First-principles data

cubic barium titanate (space group #221) was studied in BLYP, where its volume equals 13.4 Å³ per atom. In the lab, it shows a volume of 12.89 Å³/atom (diffraction).

Within optB86b-vdW, chalcopyrite cadmium germanium phosphide is found to have a volume of 22.6 Å³ per atom. When it is measured, the volume is 22.15 Å³/atom (diffraction).

Within DFT-PBE, LiI (space group Fm-3m) is found to have a bulk modulus of 20 GPa. Experimentally, it has a bulk modulus of 18.8 GPa (NaCl type, mean cation polyhedral modulus, equals crystal's by symmetry).

Within r²SCAN+D4, ZrS3 (space group P21/m) is found to have a lattice constant a of 5.155 Å, a lattice constant b of 3.640 Å, a lattice constant c of 9.075 Å and a cell angle β of 97.33 degrees. In experiments on it, a = 5.111, b = 3.618, c = 8.973 Å (powder XRD at room temperature, on the paper's own axes).